Crystal; Symmetry; Functional; Result; lab value
hcp Tc; P63/mmc; HSE06+D3; "cell length a 2.692 angstrom; c lattice constant 4.305 angstrom"; a = 2.74, c = 4.398 Å (hcp, 298 K)
HoIr; Pm-3m; HSEsol; cell length a 3.353 angstrom; a = 3.383 Å (CsCl type)
1T-TiTe₂; #164; rVV10; "cell length a 3.833 angstrom; c lattice constant 6.642 angstrom"; a = 3.76 Å (hexagonal)
AlB2-type ThSi₂; -; r2SCAN-L; "cell length a 4.119 angstrom; c lattice constant 4.172 angstrom"; a = 4.136, c = 4.126 Å (AlB2 type, low-temperature form)
tetragonal O2 Sr1; #139; AM05; "cell length a 3.528 angstrom; c lattice constant 6.679 angstrom"; a = 3.54, c = 6.55 Å (C11, CaC2 type)
BeBr2; Ibam; BEEF-vdW; "cell length a 5.862 angstrom; cell parameter along the b axis 11.060 angstrom; c lattice constant 5.609 angstrom"; a = 5.569, b = 10.405, c = 5.543 Å (diffraction, on the paper's own axes)
C49 ZrSi₂; -; revPBE; "cell length a 3.717 angstrom; cell parameter along the b axis 14.870 angstrom; c lattice constant 3.692 angstrom"; a = 3.697, b = 14.74, c = 3.666 Å (powder, Debye-Scherrer X-ray diffraction, on the paper's own axes)
UO2; Fm-3m; r2SCAN+U; cell length a 5.486 angstrom; a = 5.47 Å (cubic)
chalcopyrite ZnGeP2; I-42d; RPBE; "cell length a 5.554 angstrom; c lattice constant 10.935 angstrom"; a = 5.465 Å
Na2MnGe2Se6; I4/mcm; rev-vdW-DF2; "cell length a 7.766 angstrom; c lattice constant 18.953 angstrom"; a = 7.772, c = 19.077 Å (153 K, diffraction)
orthorhombic ZnGeN2; Pna21; revPBE+D3; "cell length a 5.454 angstrom; cell parameter along the b axis 6.431 angstrom; c lattice constant 5.204 angstrom"; a = 5.454, b = 6.441, c = 5.194 Å (diffraction, on the paper's own axes)
V₂AlC MAX phase; #194; DFT-HSE06; "cell length a 2.874 angstrom; c lattice constant 12.992 angstrom"; a = 2.916, c = 13.13 Å
tetragonal In1 Na1 Te2; #140; DFT-r2SCAN; "cell length a 8.381 angstrom; c lattice constant 7.250 angstrom"; a = 8.33, c = 7.27 Å
NbI5; P-1; DFT-PBEsol; "cell length a 7.000 angstrom; cell parameter along the b axis 7.522 angstrom; c lattice constant 10.194 angstrom; α 108.93 degrees; β angle 90.98 degrees; γ 116.36 degrees"; a = 7.591, b = 10.322, c = 6.977 Å (X-ray diffraction, on the paper's own axes)
orthorhombic EuF₃; -; LAK; "cell length a 6.697 angstrom; cell parameter along the b axis 7.066 angstrom; c lattice constant 4.379 angstrom"; a = 6.616, b = 7.013, c = 4.392 Å (diffraction, on the paper's own axes)
monoclinic Mo2 S3; #11; DFT-PBE; "cell length a 6.164 angstrom; cell parameter along the b axis 3.206 angstrom; c lattice constant 8.677 angstrom; β angle 102.82 degrees"; -
tetragonal B1 Be4; #129; DFT-HSE06; "cell length a 3.339 angstrom; c lattice constant 7.005 angstrom"; a = 3.369, c = 7.05 Å (diffraction)
rock-salt NbC; Fm-3m; HSE06+D3; cell length a 4.409 angstrom; a = 4.471 Å (NaCl type, powder, 301 K, X-ray diffraction)
BaSn5; P6/mmm; DFT-PBEsol; "cell length a 5.331 angstrom; c lattice constant 7.057 angstrom"; a = 5.368, c = 7.097 Å (hexagonal, AlB2-derived variant, 300 K, powder x-ray diffraction with Si internal standard)
cubic Pr1 Pt2; #227; vdW-DF-cx; cell length a 7.739 angstrom; a = 7.709 Å
Rh2FeSn; I4/mmm; HSEsol; "cell length a 4.114 angstrom; c lattice constant 6.865 angstrom"; a = 4.15, c = 6.91 Å
alpha-ThSi2-type LaSi₂; #141; revTPSS; "cell length a 4.282 angstrom; c lattice constant 13.859 angstrom"; a = 4.318, c = 13.84 Å (Cc (ThSi2 type))
monoclinic Li1 N3; #12; BLYP; "cell length a 5.803 angstrom; cell parameter along the b axis 3.393 angstrom; c lattice constant 5.140 angstrom; β angle 110.53 degrees"; a = 5.627, b = 3.319, c = 4.979 Å (on the paper's own axes)
spinel CdIn2O4; Fd-3m; r2SCANh; cell length a 9.172 angstrom; a = 9.166 Å (diffraction)
calcite-type ZnCO₃; -; r2SCAN+rVV10; "cell length a 4.640 angstrom; c lattice constant 14.845 angstrom"; a = 4.66, c = 15.02 Å (smithsonite)
γ′-Ni₃Al; -; revTPSS; cell length a 3.514 angstrom; a = 3.56 Å
Magnéli phase V₅O₉; #2; revPBE; "cell length a 5.546 angstrom; cell parameter along the b axis 7.100 angstrom; c lattice constant 8.458 angstrom; α 69.29 degrees; β angle 75.25 degrees; γ 70.62 degrees"; a = 5.47 Å (four-circle X-ray diffraction, on the paper's own axes)
tetragonal Nd1 Te2; #129; PBE+D3; "cell length a 4.450 angstrom; c lattice constant 9.035 angstrom"; a = 4.413, c = 9.026 Å (diffraction)
α-BeH₂; -; DFT-PBEsol; "cell length a 3.999 angstrom; cell parameter along the b axis 8.760 angstrom; c lattice constant 7.536 angstrom"; a = 4.16, b = 9.082, c = 7.707 Å (diffraction, on the paper's own axes)
Cs2ZnGe3Te8; P212121; rVV10; "cell length a 8.255 angstrom; cell parameter along the b axis 13.166 angstrom; c lattice constant 19.094 angstrom"; a = 8.134, b = 13.114, c = 18.826 Å (293 K, diffraction, on the paper's own axes)
cubic S1 Th1; #225; PBE0; cell length a 5.688 angstrom; a = 5.67 Å (NaCl type)
cubic perovskite RbCaF₃; -; DFT-r2SCAN; cell length a 4.450 angstrom; a = 4.445 Å (diffraction)